When BaSc3InON [P4/nmm] is calculated with r2SCAN meta-GGA, the net magnetic moment is 0.00 μB per atom.
When the (0001) surface of In3Hf6N4 [R3m] is calculated with r2SCAN meta-GGA, the surface energy is 0.43 J/m².
When Mn5Co3B32 [P2/m] is calculated with r2SCAN meta-GGA, the bulk modulus is 274 GPa.
As measured, Bi2O3 (phase not stated) has a band gap of 2.8 eV (n-type electrode). When Bi2O3 [P-1] (NM calculation) is calculated with r2SCAN meta-GGA, the theoretical band gap is 2.82 eV.
When Mg2AsBr [R-3m] is calculated with r2SCAN meta-GGA, the net magnetic moment is 0.00 μB per atom.
When AgAlSn2S4 [P2_1/c] (start: r²SCAN) is calculated with G0W0@r²SCAN, the least direct gap by G0W0 from r2SCAN is 2.86 eV and the excess of the least direct gap over the band gap by G0W0 from r2SCAN is 0.15 eV.
When Sr2RuTaO6(11-2) surface [P2_1/c] is calculated with r2SCAN meta-GGA, the surface energy is 1.43 J/m².
We ran r2SCAN meta-GGA on a V_{O} (q = 0) center in SrLa3Cr2Ru2O12 [P1] (O-rich limit) and found that its formation energy is 4.33 eV.
We ran r2SCAN meta-GGA on a neutral N vacancy in Mn3TiN4 [I4/mmm] (N-rich) and found that its formation energy is 0.95 eV.
When GaTi17O36 [Cmmm] is calculated with r2SCAN meta-GGA, the formation energy is -3.22 eV per atom.
Experimentally, TiPt8 (I4/mmm) has a volume of 14.96 Å³/atom (diffraction). When TiPt8 [I4/mmm] is calculated with r2SCAN meta-GGA, the volume is 15.2 Å³ per atom.
When Cs2Ir2Cu4P5 [I4/mmm] is calculated with DFT (PBEsol), the density is 6.91 g/cm³, the energy above competing phases is 97 meV/atom and the states at Fermi level is 0.35 per eV per atom.
We ran r2SCAN meta-GGA on Hf12N13 [P-1] and found that its net magnetic moment is 0.00 μB per atom.
We ran r2SCAN meta-GGA on V5Si3(110) surface [I4/mcm] and found that its surface energy is 2.77 J/m².
We ran r2SCAN meta-GGA on HfZr2Si(310) surface [P4_2/n] and found that its surface energy is 2.01 J/m².
When Ni3Ga4Sb [R3m] is calculated with r2SCAN meta-GGA, the density is 7.91 g/cm³, the cohesive energy is 3.79 eV/atom and the states at Fermi level is 0.273 per eV per atom.